Calculated properties

Boltzmann equation in r2SCAN gives ScInO3 [P6_3cm] a r2SCAN BTE coherent share of κ_lat at 300 K of 24.97 %, a max-to-min anisotropy ratio of the phonon thermal conductivity at 300 K from r²SCAN BTE calculations of 1.63, a κ_lat along the lowest-conductivity axis (T = 300 K, BTE, r²SCAN) of 2.25 W/(m·K), a ⟨Γ/ω⟩ (phonon BTE, r2SCAN, 300 K) of 5.09 % and a r2SCAN direction-averaged lattice thermal conductivity κL at 300 K of 2.7 W/(m·K).
Boltzmann equation in r2SCAN gives B3 BeSe a r2SCAN BTE coherent share of κ_lat at 300 K of 0.00 %, a max-to-min anisotropy ratio of the phonon thermal conductivity at 300 K from r²SCAN BTE calculations of 1.00, a κ_lat along the lowest-conductivity axis (T = 300 K, BTE, r²SCAN) of 100.14 W/(m·K), a ⟨Γ/ω⟩ (phonon BTE, r2SCAN, 300 K) of 0.20 % and a r2SCAN direction-averaged lattice thermal conductivity κL at 300 K of 100.1 W/(m·K).
Boltzmann equation in r2SCAN predicts that Mg2PbGeP4 [I-4] has a r2SCAN BTE coherent share of κ_lat at 300 K of 1.00 %, a max-to-min anisotropy ratio of the phonon thermal conductivity at 300 K from r²SCAN BTE calculations of 1.01, a κ_lat along the lowest-conductivity axis (T = 300 K, BTE, r²SCAN) of 12.35 W/(m·K), a ⟨Γ/ω⟩ (phonon BTE, r2SCAN, 300 K) of 0.80 % and a direction-averaged lattice contribution to the thermal conductivity at 300 K from Boltzmann transport theory at the r2SCAN level of 12.45 W/(m·K).
Boltzmann equation in r2SCAN predicts that Ga2Si2O7 [P2_1/c] has a r2SCAN BTE coherent share of κ_lat at 300 K of 3.65 %, a max-to-min anisotropy ratio of the phonon thermal conductivity at 300 K from r²SCAN BTE calculations of 1.32, a κ_lat along the lowest-conductivity axis (T = 300 K, BTE, r²SCAN) of 8.71 W/(m·K), a ⟨Γ/ω⟩ (phonon BTE, r2SCAN, 300 K) of 1.48 %, a direction-averaged lattice contribution to the thermal conductivity at 300 K from Boltzmann transport theory at the r2SCAN level of 10.25 W/(m·K) and a r²SCAN κl,avg at T = 300 K and grain size d = 20 nm of 3.32 W/(m·K).
Boltzmann equation in r2SCAN+rVV10 gives CuZnGaTe3 [Cm] a r2SCAN BTE coherent share of κ_lat at 300 K of 0.53 %, a max-to-min anisotropy ratio of the phonon thermal conductivity at 300 K from r²SCAN BTE calculations of 1.19, a κ_lat along the lowest-conductivity axis (T = 300 K, BTE, r²SCAN) of 10.85 W/(m·K), a ⟨Γ/ω⟩ (phonon BTE, r2SCAN, 300 K) of 1.08 % and a r²SCAN+rVV10 κl,avg at T = 300 K of 11.81 W/(m·K).
Boltzmann equation in r2SCAN+rVV10 predicts that InGeTe3 [P-31m] has a r2SCAN BTE coherent share of κ_lat at 300 K of 5.98 %, a κL,max/κL,min (r2SCAN+vdW, 300 K) of 2.98, a κ_lat along the lowest-conductivity axis (T = 300 K, BTE, r²SCAN) of 0.76 W/(m·K), an average frequency-normalised phonon broadening at 300 K from r2SCAN including dispersion interactions of 2.7 % and a direction-averaged lattice contribution to the thermal conductivity at 300 K from Boltzmann transport theory at the r2SCAN level of 1.75 W/(m·K). When InGeTe3 (R-3) is measured, the thermal conductivity is 1.083 W/(m K) (polycrystal, 300 K, less the electrons' part, total conductivity less the Wiedemann-Franz electronic part).
Boltzmann equation in r2SCAN gives Li2GeO3 [Cmc2_1] a r2SCAN BTE coherent share of κ_lat at 300 K of 2.66 %, a max-to-min anisotropy ratio of the phonon thermal conductivity at 300 K from r²SCAN BTE calculations of 1.74, a κ_lat along the lowest-conductivity axis (T = 300 K, BTE, r²SCAN) of 9.83 W/(m·K), a ⟨Γ/ω⟩ (phonon BTE, r2SCAN, 300 K) of 1.46 % and a r2SCAN direction-averaged lattice thermal conductivity κL at 300 K of 12.99 W/(m·K).
Boltzmann equation in r2SCAN gives CaZrTi2O7 [P-1] a r2SCAN BTE coherent share of κ_lat at 300 K of 45.56 %, a max-to-min anisotropy ratio of the phonon thermal conductivity at 300 K from r²SCAN BTE calculations of 1.28, a κ_lat along the lowest-conductivity axis (T = 300 K, BTE, r²SCAN) of 2.16 W/(m·K) and a ⟨Γ/ω⟩ (phonon BTE, r2SCAN, 300 K) of 4.79 %.
Boltzmann equation in r2SCAN gives PbCd6O8 [Fm-3m] a r2SCAN BTE coherent share of κ_lat at 300 K of 12.05 %, a max-to-min anisotropy ratio of the phonon thermal conductivity at 300 K from r²SCAN BTE calculations of 1.00, a minimum over directions of the r2SCAN lattice thermal conductivity (LTC) at 300 K of 3.76 W/(m·K), a ⟨Γ/ω⟩ (phonon BTE, r2SCAN, 300 K) of 6.28 % and a direction-averaged lattice contribution to the thermal conductivity at 300 K from Boltzmann transport theory at the r2SCAN level of 3.76 W/(m·K).
Boltzmann equation in r2SCAN predicts that Ca5Bi6O8Cl12 [Immm] has a r2SCAN BTE coherent share of κ_lat at 300 K of 27.49 %, a max-to-min anisotropy ratio of the phonon thermal conductivity at 300 K from r²SCAN BTE calculations of 3.71, a κ_lat along the lowest-conductivity axis (T = 300 K, BTE, r²SCAN) of 0.52 W/(m·K), a ⟨Γ/ω⟩ (phonon BTE, r2SCAN, 300 K) of 5.38 % and a direction-averaged lattice contribution to the thermal conductivity at 300 K from Boltzmann transport theory at the r2SCAN level of 1.25 W/(m·K).
Boltzmann equation in r2SCAN gives CaTeO4 [Pbcn] a r2SCAN BTE coherent share of κ_lat at 300 K of 5.00 %, a max-to-min anisotropy ratio of the phonon thermal conductivity at 300 K from r²SCAN BTE calculations of 1.83, a κ_lat along the lowest-conductivity axis (T = 300 K, BTE, r²SCAN) of 4.24 W/(m·K), a ⟨Γ/ω⟩ (phonon BTE, r2SCAN, 300 K) of 1.50 % and a r2SCAN direction-averaged lattice thermal conductivity κL at 300 K of 5.65 W/(m·K).
Boltzmann equation in r2SCAN predicts that BaCa2MgSi2O8 [P-3] has a r2SCAN BTE coherent share of κ_lat at 300 K of 12.57 %, a max-to-min anisotropy ratio of the phonon thermal conductivity at 300 K from r²SCAN BTE calculations of 1.19, a κ_lat along the lowest-conductivity axis (T = 300 K, BTE, r²SCAN) of 3.20 W/(m·K), a ⟨Γ/ω⟩ (phonon BTE, r2SCAN, 300 K) of 2.16 %, a direction-averaged lattice contribution to the thermal conductivity at 300 K from Boltzmann transport theory at the r2SCAN level of 3.40 W/(m·K) and a r²SCAN κl,avg at T = 300 K and grain size d = 20 nm of 2.06 W/(m·K).
Boltzmann equation in r2SCAN gives Zn2GeTe4 [I-42m] a r2SCAN BTE coherent share of κ_lat at 300 K of 1.26 %, a κL,max/κL,min (r2SCAN, 300 K) of 1.42, a minimum over directions of the r2SCAN lattice thermal conductivity (LTC) at 300 K of 3.96 W/(m·K), a mean relative phonon linewidth at 300 K (r2SCAN) of 1.1 % and a direction-averaged lattice contribution to the thermal conductivity at 300 K from Boltzmann transport theory at the r2SCAN level of 4.52 W/(m·K).
Boltzmann equation in r2SCAN gives KDyS2 [R-3m] a r2SCAN BTE coherent share of κ_lat at 300 K of 1.67 %, a max-to-min anisotropy ratio of the phonon thermal conductivity at 300 K from r²SCAN BTE calculations of 2.19, a minimum over directions of the r2SCAN lattice thermal conductivity (LTC) at 300 K of 2.58 W/(m·K), a ⟨Γ/ω⟩ (phonon BTE, r2SCAN, 300 K) of 1.70 % and a direction-averaged lattice contribution to the thermal conductivity at 300 K from Boltzmann transport theory at the r2SCAN level of 4.63 W/(m·K).
Boltzmann equation in r2SCAN gives AgAlSnSe4 [I-4] a r2SCAN BTE coherent share of κ_lat at 300 K of 3.25 %, a max-to-min anisotropy ratio of the phonon thermal conductivity at 300 K from r²SCAN BTE calculations of 1.09, a κ_lat along the lowest-conductivity axis (T = 300 K, BTE, r²SCAN) of 1.96 W/(m·K), a ⟨Γ/ω⟩ (phonon BTE, r2SCAN, 300 K) of 2.32 % and a direction-averaged lattice contribution to the thermal conductivity at 300 K from Boltzmann transport theory at the r2SCAN level of 2.01 W/(m·K).
Boltzmann equation in r2SCAN predicts that PbNiF6 [R-3] has a r2SCAN BTE coherent share of κ_lat at 300 K of 4.89 % and a ⟨Γ/ω⟩ (phonon BTE, r2SCAN, 300 K) of 3.35 %.
Boltzmann equation in r2SCAN+rVV10 predicts that Li3P [P6_3/mmc] (remark: relaxed again to a volume 11% larger than its try's) has a r2SCAN BTE coherent share of κ_lat at 300 K of 13.27 %, a max-to-min anisotropy ratio of the phonon thermal conductivity at 300 K from r²SCAN BTE calculations of 1.07, a κ_lat along the lowest-conductivity axis (T = 300 K, BTE, r²SCAN) of 3.51 W/(m·K), a ⟨Γ/ω⟩ (phonon BTE, r2SCAN, 300 K) of 5.63 % and a direction-averaged lattice contribution to the thermal conductivity at 300 K from Boltzmann transport theory at the r2SCAN level of 3.69 W/(m·K).
Boltzmann equation in r2SCAN gives CuIn2PS2 [I-4m2] a r2SCAN BTE coherent share of κ_lat at 300 K of 1.19 %, a max-to-min anisotropy ratio of the phonon thermal conductivity at 300 K from r²SCAN BTE calculations of 1.33, a κ_lat along the lowest-conductivity axis (T = 300 K, BTE, r²SCAN) of 6.56 W/(m·K), a ⟨Γ/ω⟩ (phonon BTE, r2SCAN, 300 K) of 1.88 % and a r2SCAN direction-averaged lattice thermal conductivity κL at 300 K of 8.02 W/(m·K).
Boltzmann equation in r2SCAN gives Al2S3 [I4_1/amd] a r2SCAN BTE coherent share of κ_lat at 300 K of 10.06 %, a max-to-min anisotropy ratio of the phonon thermal conductivity at 300 K from r²SCAN BTE calculations of 1.06, a κ_lat along the lowest-conductivity axis (T = 300 K, BTE, r²SCAN) of 5.82 W/(m·K), a ⟨Γ/ω⟩ (phonon BTE, r2SCAN, 300 K) of 1.51 %, a direction-averaged lattice contribution to the thermal conductivity at 300 K from Boltzmann transport theory at the r2SCAN level of 6.05 W/(m·K) and a r²SCAN κl,avg at T = 300 K and grain size d = 20 nm of 2.27 W/(m·K).
Boltzmann equation in r2SCAN+rVV10 predicts that rutile GeO2 has a r2SCAN BTE coherent share of κ_lat at 300 K of 1.00 %, a max-to-min anisotropy ratio of the phonon thermal conductivity at 300 K from r²SCAN BTE calculations of 1.55, a κ_lat along the lowest-conductivity axis (T = 300 K, BTE, r²SCAN) of 41.86 W/(m·K), a ⟨Γ/ω⟩ (phonon BTE, r2SCAN, 300 K) of 0.80 % and a direction-averaged lattice contribution to the thermal conductivity at 300 K from Boltzmann transport theory at the r2SCAN level of 49.60 W/(m·K). Experiment gives GeO2 (P42/mnm) a thermal conductivity of 52.9 W/(m K) (film, 1100 nm, along c, 300 K, time-domain thermoreflectance).
Boltzmann equation in r2SCAN+rVV10 predicts that MgZnTeSe [R3m] has a r2SCAN BTE coherent share of κ_lat at 300 K of 0.49 %, a max-to-min anisotropy ratio of the phonon thermal conductivity at 300 K from r²SCAN BTE calculations of 1.36, a κ_lat along the lowest-conductivity axis (T = 300 K, BTE, r²SCAN) of 11.01 W/(m·K), a ⟨Γ/ω⟩ (phonon BTE, r2SCAN, 300 K) of 0.87 % and a direction-averaged lattice contribution to the thermal conductivity at 300 K from Boltzmann transport theory at the r2SCAN level of 13.66 W/(m·K).
Boltzmann equation in r2SCAN+rVV10 gives In2SnS [I-42d] a r2SCAN BTE coherent share of κ_lat at 300 K of 2.02 % and a ⟨Γ/ω⟩ (phonon BTE, r2SCAN, 300 K) of 1.78 %.
Boltzmann equation in r2SCAN+rVV10 gives Li2ZnSiS4 [I-4] a r2SCAN BTE coherent share of κ_lat at 300 K of 1.10 %, a max-to-min anisotropy ratio of the phonon thermal conductivity at 300 K from r²SCAN BTE calculations of 1.24, a κ_lat along the lowest-conductivity axis (T = 300 K, BTE, r²SCAN) of 8.84 W/(m·K), a ⟨Γ/ω⟩ (phonon BTE, r2SCAN, 300 K) of 1.28 % and a r²SCAN+rVV10 κl,avg at T = 300 K of 9.54 W/(m·K).
Boltzmann equation in r2SCAN gives Ho5Pt2Te2 [Cmce] a r2SCAN BTE coherent share of κ_lat at 300 K of 18.00 % and a mean relative phonon linewidth at 300 K (r2SCAN) of 2.3 %.
Boltzmann equation in r2SCAN predicts that CsHoZnTe3 [Cmcm] has a r2SCAN BTE coherent share of κ_lat at 300 K of 8.10 %, a max-to-min anisotropy ratio of the phonon thermal conductivity at 300 K from r²SCAN BTE calculations of 4.22, a κ_lat along the lowest-conductivity axis (T = 300 K, BTE, r²SCAN) of 0.35 W/(m·K), a mean relative phonon linewidth at 300 K (r2SCAN) of 2.6 % and a r2SCAN direction-averaged lattice thermal conductivity κL at 300 K of 0.895 W/(m·K).
Boltzmann equation in r2SCAN+rVV10 gives MoO(PO4) [P4/n] a r2SCAN BTE coherent share of κ_lat at 300 K of 2.01 % and an average frequency-normalised phonon broadening at 300 K from r2SCAN including dispersion interactions of 1.1 %.
Boltzmann equation in r2SCAN+rVV10 gives ReTeSe [F-43m] a r2SCAN BTE coherent share of κ_lat at 300 K of 0.75 %, a max-to-min anisotropy ratio of the phonon thermal conductivity at 300 K from r²SCAN BTE calculations of 1.00, a κ_lat along the lowest-conductivity axis (T = 300 K, BTE, r²SCAN) of 10.71 W/(m·K), a ⟨Γ/ω⟩ (phonon BTE, r2SCAN, 300 K) of 0.28 % and a direction-averaged lattice contribution to the thermal conductivity at 300 K from Boltzmann transport theory at the r2SCAN level of 10.71 W/(m·K).
Boltzmann equation in r2SCAN gives Sr3Fe2O5 [Immm] a r2SCAN BTE coherent share of κ_lat at 300 K of 10.58 % and a ⟨Γ/ω⟩ (phonon BTE, r2SCAN, 300 K) of 3.38 %.
Boltzmann equation in r2SCAN gives zinc blende BePo [F-43m] a r2SCAN BTE coherent share of κ_lat at 300 K of 0.26 %, a max-to-min anisotropy ratio of the phonon thermal conductivity at 300 K from r²SCAN BTE calculations of 1.00, a κ_lat along the lowest-conductivity axis (T = 300 K, BTE, r²SCAN) of 48.73 W/(m·K), a ⟨Γ/ω⟩ (phonon BTE, r2SCAN, 300 K) of 0.62 %, a direction-averaged lattice contribution to the thermal conductivity at 300 K from Boltzmann transport theory at the r2SCAN level of 48.73 W/(m·K) and a r²SCAN κl,avg at T = 300 K and grain size d = 20 nm of 5.63 W/(m·K).
Boltzmann equation in r2SCAN+rVV10 predicts that Cs2Pt3Se4 [Fmmm] has a r2SCAN BTE coherent share of κ_lat at 300 K of 3.54 %, a max-to-min anisotropy ratio of the phonon thermal conductivity at 300 K from r²SCAN BTE calculations of 5.97, a κ_lat along the lowest-conductivity axis (T = 300 K, BTE, r²SCAN) of 0.48 W/(m·K), a ⟨Γ/ω⟩ (phonon BTE, r2SCAN, 300 K) of 1.14 % and a r²SCAN+rVV10 κl,avg at T = 300 K of 2 W/(m·K).
Boltzmann equation in r2SCAN predicts that chalcopyrite AgAlTe2 has a r2SCAN BTE coherent share of κ_lat at 300 K of 4.90 %, a max-to-min anisotropy ratio of the phonon thermal conductivity at 300 K from r²SCAN BTE calculations of 1.05, a κ_lat along the lowest-conductivity axis (T = 300 K, BTE, r²SCAN) of 1.58 W/(m·K), a ⟨Γ/ω⟩ (phonon BTE, r2SCAN, 300 K) of 2.55 % and a r2SCAN direction-averaged lattice thermal conductivity κL at 300 K of 1.64 W/(m·K).
Boltzmann equation in r2SCAN gives CaZn(CO3)2 [R-3] a r2SCAN BTE coherent share of κ_lat at 300 K of 10.21 %, a max-to-min anisotropy ratio of the phonon thermal conductivity at 300 K from r²SCAN BTE calculations of 1.16, a κ_lat along the lowest-conductivity axis (T = 300 K, BTE, r²SCAN) of 3.87 W/(m·K), a ⟨Γ/ω⟩ (phonon BTE, r2SCAN, 300 K) of 2.87 % and a r2SCAN direction-averaged lattice thermal conductivity κL at 300 K of 4.3 W/(m·K).